{"compound": "Al2CTe", "space_group": "#122", "method": "r2SCAN+D3(BJ)", "V/N [A^3/atom]": 18.4}
{"compound": "Mg6SnS8", "space_group": "#225", "method": "PBEsol", "hole eff. mass (directional harmonic avg.) [m0]": 0.753, "G_H [GPa]": 45.44, "Young's modulus (Voigt–Reuss–Hill average) [GPa]": 110.7, "second-order elastic constant C11 [GPa]": 124.9, "second-order elastic constant C12 [GPa]": 35.66}
{"compound": "NaHSe", "space_group": "I4mm", "method": "vdW-DF2", "heat of formation [eV per atom]": -0.68, "lab value": "NaHSe (II, R-3m): formation enthalpy = -27.8 kcal/mol"}
{"compound": "BiTaO4", "space_group": "#88", "method": "PBEsol", "static dielectric constant κ": 33.9, "lab value": "BiTaO4 (phase not stated): static permittivity = 43.5 (ceramic, at microwave frequency)"}
{"compound": "TaZr2S6", "space_group": "#164", "method": "HSE06+D3(BJ)", "calculated E_gap [eV]": 0.00}
{"compound": "HfZr3STe7", "space_group": "#156", "method": "rVV10", "frequency of the lowest Γ-point optical mode (negative values denote imaginary frequencies) [1/cm]": 15.26}
{"compound": "CuGaC4N4", "space_group": "#215", "system": "-0.75% strain applied along the [111] axis", "method": "PET-OMat-S (machine-learned potential)", "V/N [A^3/atom]": 20.1}
{"compound": "zinc-blende ZnTe", "system": "under biaxial strain of -1% in the (001) plane", "method": "r2SCAN", "energy relative to the unstrained structure [meV/atom]": 1.250, "mean in-plane stress σ_∥ (positive = tensile) [GPa]": -0.709}
{"compound": "LaLuNb2O8", "space_group": "#8", "system": "under biaxial strain of -1% in the (001) plane", "method": "vdW-DF-cx", "calculated direct band gap [eV]": 3.118}
{"compound": "ordered Ga0.2In0.8N", "space_group": "#119", "method": "PET-MAD-S 1.6 (machine-learned potential)", "second-order elastic constant C44 [GPa]": 90.49, "ν_H": 0.316, "empirically estimated Vickers hardness [GPa]": 9.280, "polycrystalline longitudinal sound velocity [km s⁻¹]": 5.801, "transverse sound velocity v_t of the polycrystalline aggregate [km s⁻¹]": 3.011, "Debye temperature from elastic wave velocities [K]": 409.8}
{"compound": "C3GeSi6", "space_group": "#160", "method": "HSE06", "mean density of states in a window of roughly ±0.2 eV centred on E_F [states/eV per atom]": 0.127}
{"compound": "RbBC", "space_group": "#194", "method": "WC", "calculated E_gap [eV]": 0.00}
{"compound": "BaAg2F8", "space_group": "#97", "method": "MS0", "heat of formation [eV per atom]": -1.94}
{"compound": "HfTa2N", "space_group": "#129", "system": "6 GPa", "method": "SCAN+rVV10", "mean density of states in a window of roughly ±0.2 eV centred on E_F [states/eV per atom]": 0.617}
{"compound": "Tl3VO4", "space_group": "#44", "system": "[100] axis strained by +1.5%, remaining dimensions unchanged", "method": "r2SCAN", "mean nearest-neighbor separation [Å]": 2.015, "shortest V–neighbor distance in the first coordination shell [Å]": 1.706, "longest V bond length in the first coordination shell [Å]": 1.734}
{"compound": "rock-salt SrO", "system": "16 GPa", "method": "AM05", "remark": "doubtful", "hole eff. mass (directional harmonic avg.) [m0]": 0.923}
{"compound": "Nb2VRh", "space_group": "#123", "system": "under biaxial strain of +1.5% in the (001) plane", "method": "r2SCAN", "remark": "without LO-TO splitting", "highest phonon wavenumber at q = 0 (without LO–TO splitting) [1/cm]": 272}
{"compound": "AlGaTe3", "space_group": "Cc", "system": "+2% biaxial strain in the (100) plane", "method": "LDA", "V/N [A^3/atom]": 30.8}
{"compound": "CsAlSi", "space_group": "#187", "method": "MS2", "V/N [A^3/atom]": 32.3}
{"compound": "M'-YTaO4", "space_group": "P2/c", "system": "+4.5% shear strain between [010] and [100]", "method": "GLLB-SC", "calculated E_gap [eV]": 6.85, "lab value": "YTaO4 (P2/c): optical gap = 5.1 eV (at an unstated temperature, from absorption and luminescence, on a powder)"}
{"compound": "ordered In0.75Ga0.25Sb", "space_group": "#38", "method": "PET-MAD-S 1.6+D3(BJ) (machine-learned potential)", "remark": "without LO-TO splitting", "highest phonon wavenumber at q = 0 (without LO–TO splitting) [1/cm]": 196}
{"compound": "Hf2ZrCN2", "space_group": "#69", "method": "LDA", "mean density of states in a window of roughly ±0.4 eV centred on E_F [states/eV per atom]": 0.231}
{"compound": "La3NiAl5", "space_group": "#189", "method": "r2SCAN", "e-ph resistivity at 300 K (I ∥ ab) [μΩ-cm]": 92.39, "300 K lattice-scattering resistivity along c [μΩ-cm]": 100.4, "electron-phonon interaction constant lambda": 0.460, "mean free path l_e of conduction electrons at 300 K [nm]": 3.219}
{"compound": "YAuGa", "space_group": "#186", "system": "in the YAuSi lattice", "method": "PBEsol", "calculated E_gap [eV]": 0.00}
{"compound": "HfZr2N3", "space_group": "#187", "method": "r2SCAN", "V/N [A^3/atom]": 11.9}
{"compound": "CoGe2", "space_group": "#189", "method": "r2SCAN+rVV10", "heat of formation [eV per atom]": 0.16}
{"compound": "In3AlSbAs3", "space_group": "#38", "method": "optPBE-vdW", "remark": "without LO-TO splitting", "highest phonon wavenumber at q = 0 (without LO–TO splitting) [1/cm]": 315}
{"compound": "ordered Sn0.25Ge0.75Se", "space_group": "#6", "method": "rVV10", "calculated E_gap [eV]": 0.70}
{"compound": "Al3BN2P2", "space_group": "#115", "system": "under biaxial strain of +0.8% in the (001) plane", "method": "LDA", "remark": "without LO-TO splitting", "highest phonon wavenumber at q = 0 (without LO–TO splitting) [1/cm]": 726}
{"compound": "MgGe4O9", "space_group": "#5", "method": "HSE06", "frequency of the lowest Γ-point optical mode (negative values denote imaginary frequencies) [1/cm]": -107.1}
{"compound": "MgSiO3", "space_group": "#72", "system": "under +1.12% shear between [001] and [010]", "method": "PET-OMat-S (machine-learned potential)", "remark": "without LO-TO splitting", "highest phonon wavenumber at q = 0 (without LO–TO splitting) [1/cm]": 1085, "lab value": "unstrained MgSiO3 (R-3): highest zone-centre phonon = 802 cm⁻¹ (powder, 293 K, Raman spectroscopy)"}
{"compound": "hexagonal diamond Sn", "space_group": "#194", "system": "under biaxial strain of -1.5% in the (0001) plane", "method": "PBEsol", "remark": "without LO-TO splitting", "highest phonon wavenumber at q = 0 (without LO–TO splitting) [1/cm]": 195, "lab value": "unstrained Sn (β-Sn, I41/amd): highest zone-centre phonon = 132.5 cm⁻¹ (Γ5 mode, neutron scattering)"}